| compound | space group | method | volume [Å³ per atom] | experiment |
|---|---|---|---|---|
| monoclinic NiCuCo$_{10}$ | Cm | EAM (force field) | 11.2 | - |
| orthorhombic CdBa | Pmma | BEEF-vdW | 39.5 | - |
| orthorhombic In$_3$Ni$_5$ | Cmmm | DFT (r2SCAN) | 13.9 | - |
| monoclinic ordered Fe$_2$Se$_{0.5}$S$_{2.5}$ | C2 | DFT (r2SCAN) | 14.1 | - |
| triclinic NbTaFeS$_6$ | P1 | rVV10 | 18.8 | - |
| monoclinic Mn$_2$TaS$_6$ | C2/m | rVV10 | 18.8 | - |
| TiVAl2 | P4/mmm | r2SCAN+rVV10 | 14.9 | - |
| Na3Ca2BiO6 | Fddd | hybrid DFT (HSE06) | 13.4 | volume 13.41 Å³/atom (294 K, diffraction) |
| tetragonal Pt$_8$Ta | I4/mmm | EAM (force field) | 15.4 | - |
| orthorhombic ordered LaSe$_{0.5}$S$_{1.5}$ | Imm2 | MACE-MPA-0+D3(BJ) (machine-learned potential) | 25.7 | - |
| monoclinic ordered Hf$_{0.5}$Zr$_{0.25}$Ti$_{0.25}$Se$_2$ | C2/m | r2SCAN+D3(BJ) | 24.5 | - |
| monoclinic Ru$_2$Cr | C2/m | PET-OMat-S (machine-learned potential) | 13.1 | - |